Simulation summary

With GGA-PBEsol, we obtain for the trigonal lead cadmium selenide Pb2CdSe3(10-10) surface (space group P-3m1) (7.3 Å thick film) a valence band maximum below the vacuum level of 4.87 eV.
Calculations on monoclinic MgZn3SeTe3 (space group Cm) with HSE06 yield a conduction-band effective mass of 0.17 m_e.
With PET-OMat-S (machine-learned potential), we obtain for monoclinic MgHg5SeTe5 (space group Cm) an enthalpy of formation of -0.29 eV/atom.
With HSE06, we obtain for a thin (010)-oriented layer of intermetallic FePd5 (with a thickness of about 11 Å) a calculated band gap of 0.00 eV.
Calculations on an Al-on-Hg substitution (Al_Hg) (site 2 of 2) in monoclinic cadmium mercury telluride CdHg4Te5 (space group Cm) (on 1 of 12 sublattice sites) with optB86b-vdW (remark: doubtful: it includes the strain energy of another functional's geometry) yield an energy of substitution of -0.37 eV.
With HSE06, we obtain for monoclinic MgCd4SeTe4 (space group Cm) a smallest interatomic separation of 2.673 Å.
With r²SCAN, we obtain for monoclinic intermetallic Ag4ZnIn2 (space group C2/m) a volume per atom of 19.3 Å³ per atom.
With r²SCAN+rVV10+SOC, we obtain for the rhombohedral Ca4N2BrI(11-20) surface (space group R-3m) (5.6 Å thick film) an EA of 2.28 eV.
Calculations on MgBe2S3 (space group Cc) with PBEsol+D3(BJ) yield a calculated band gap of 2.96 eV.
With HSE06, we obtain for the orthorhombic Li4CuNBr2(100) surface (space group Immm) (9.1 Å thick film) a valence band maximum below the vacuum level of 3.67 eV.
With r²SCAN, we obtain for the tetragonal intermetallic MgY2Sc(110) surface (space group P4/mmm) (12.4 Å thick film) an average nearest-neighbor distance ⟨d_NN⟩ of 3.236 Å, a film thickness measured between the outermost atomic centers of 10.19 Å and a smallest interatomic separation of 3.171 Å.
With BEEF-vdW, we obtain for a neutral Ba vacancy (V_Ba) (site 1 of 2) in trigonal Ba3NiSb2O9 (space group P-3m1) (30-atom supercell, referenced to the pure elements) (remark: doubtful: it includes the strain energy of another functional's geometry) an energy of formation of 8.34 eV.
Calculations on hexagonal niobium manganese germanide Nb2Mn3Ge (space group P6_3/mmc) with GGA-PBEsol yield a B_0 of 230 GPa.
Calculations on the (100) surface of ZrCoSi (space group P4/nmm) (5.6 Å film) with r²SCAN yield a mean density of states in a window of roughly ±0.2 eV centred on E_F of 0.760 states/eV per atom.
With HSEsol, we obtain for hexagonal intermetallic Ba4IrCuZn2 (space group P-6m2) a mean density of states in a window of roughly ±0.2 eV centred on E_F of 0.560 states/eV per atom.
Calculations on Pb substituting for Ba in BaLa2ZnO5 (space group I4/mcm) (1 in 4) with r²SCAN yield an energy of substitution of 4.21 eV.
Calculations on hexagonal Co6BGe2 (space group P-62m) with HSE06 (remark: doubtful: the cells may be in different spin or electronic states, so their differences needn't come from the stated change) yield a mean density of states in a window of roughly ±0.4 eV centred on E_F of 0.268 states/eV per atom, a spin polarisation in the vicinity of the Fermi level of -31.92 % and a largest local magnetic moment (spin contribution) of 1.599 Bohr magnetons.
Calculations on the (010) surface of Zn3In (space group Cmcm) (12.6 Å film) with HSE12 (remark: doubtful: it includes the strain energy of another functional's geometry) yield an E_surf of 0.40 J m-2.
With MS2, we obtain for tetragonal Ba2MgS2I2 (space group I4/mmm) a volume per atom of 32.0 Å³ per atom.
Calculations on an Au-on-Sn substitution (Au_Sn) in cassiterite (SnO2) (25% Au doping) with r²SCAN (remark: doubtful) yield a mean distance between the dopant and its 6 nearest neighbours of 2.080 Å and a per-atom volume change ΔV/V_0 of 1.172 %.
With r²SCAN, we obtain for the orthorhombic intermetallic CaNiIn2(001) surface (space group Cmcm) (7.5 Å thick film) a calculated band gap of 0.00 eV.
With HSE06, we obtain for cubic BaFeO3 (space group Pm-3m) a net spin moment of 0.80 μ_B/atom. In the lab, it shows a saturation moment per atom of 0.7 μB (cubic perovskite, powder, in a saturating field, magnetisation).
Calculations on TaNb3B4 (space group Pm-3m) with MS-PBEl yield a mean density of states in a window of roughly ±0.4 eV centred on E_F of 0.210 states/eV per atom and a ΔH_mix relative to TaB (Fm-3m) and NbB (Fm-3m) of -1.363 meV atom⁻¹.
With HSE06, we obtain for the monoclinic Pb4S3Se(010) surface (space group P2_1/m) (8.4 Å thick film) an average nearest-neighbor distance ⟨d_NN⟩ of 2.741 Å, a film thickness measured between the outermost atomic centers of 6.524 Å and a smallest interatomic separation of 2.715 Å.